Simulation summary

Calculations on a (001)-oriented slab of CaMgF4 (thickness ≈ 8 Å, indices referred to the ordered cell) with HSEsol yield a calculated band gap of 8.02 eV. With HISS+SOC, we obtain for LaSc2Al2 (100) [No. 127] (8.5 Å thick film) a calculated band gap of 0.00 eV. With PBEsol+SOC, we obtain for the (10-10) surface of UCoAl [P-62m] (5.6 Å film) a calculated band gap of 0.00 eV. Experimentally, bulk UCoAl (P-62m) has a band gap of 0 eV (a metal, no gap). With mBEEF, we obtain for YNiIn2 (001) [No. 63] (3.6 Å thick film) a calculated band gap of 0.00 eV. With HSE12s, we obtain for V4Ru4Ir5 [No. 87] a calculated band gap of 0.00 eV. Calculations on AgSn2Se3 (010) [No. 71] (8.6 Å thick film) with LDA yield a calculated band gap of 0.00 eV. Calculations on Ba2CaB2S6 (100) [No. 12] (9.9 Å thick film) with PBEsol yield a calculated band gap of 1.99 eV. With HSE03, we obtain for PdNi2P (001) [No. 63] (9.7 Å thick film) a calculated band gap of 0.00 eV. Calculations on Ta3Pd (100) [No. 65] (10.3 Å thick film) with r²SCAN+SOC yield a calculated band gap of 0.00 eV. With N12-SX, we obtain for a (010)-oriented slab of HCdOF (about 11 Å thick, orientation given in the ordered crystal's axes, with chlorine in place of the outermost fluorine) a calculated band gap of 3.59 eV. With HSE03, we obtain for the (001) surface of Ga2Al3N5 [I4/mmm] (10.3 Å film) a calculated band gap of 3.62 eV. Experimentally, Al0.6Ga0.4N (alloy, wurtzite, P63mc) has a band gap of 4.72 eV (film, 295 K, optical transmission). Calculations on SrAsP2 [No. 8] with WC yield a calculated band gap of 0.00 eV. With HISS, we obtain for the (110) surface of Co2PdNi2 [I4/mmm] (7.2 Å film) a calculated band gap of 0.00 eV. With vdW-DF-cx, we obtain for Sr2ZnAl3 [No. 8] a calculated band gap of 0.00 eV. Calculations on ordered GaP0.6As0.4 (010) [No. 8] (5.9 Å thick film) with r²SCAN+D3(BJ)-ATM yield a calculated band gap of 0.63 eV. Measurements on bulk GaP0.6As0.4 (alloy, F-43m) find a band gap of 2.1 eV (300 K). Calculations on ordered LiAlSe0.5S1.5 [No. 5] with PBEsol yield a calculated band gap of 3.20 eV. Calculations on CdSn3Te4 (110) [No. 123] (9.3 Å thick film) with HSE06 (remark: doubtful) yield a calculated band gap of 0.61 eV. Measurements on CdSn3Te4 (rock salt, Fm-3m) find an optical gap of 0.8 eV (film, direct, optical transmittance). Calculations on the (11-20) surface of NiAs-type NbS [P63/mmc] (8.1 Å film) with HSE06 yield a calculated band gap of 0.00 eV. Calculations on ordered SrMo0.5W0.5O4 [No. 119] with LDA yield a calculated band gap of 4.11 eV. With r2SCAN, we obtain for Ca2Pt2Sn (100) [No. 71] (6.7 Å thick film) a calculated band gap of 0.00 eV. With LDA+U, we obtain for CoAlCl6 [No. 5] a calculated band gap of 1.84 eV. With LDA, we obtain for MgZr3Ti2 (110) [No. 123] (8.5 Å thick film) a calculated band gap of 0.00 eV. With r²SCAN+D3(BJ)-ATM, we obtain for Sr3Zn2Sn4 [C2/m] a calculated band gap of 0.00 eV. Calculations on ordered Mg0.25Zn0.75Se0.25Te0.75 (010) [No. 8] (6.4 Å thick film) with r2SCAN yield a calculated band gap of 2.55 eV.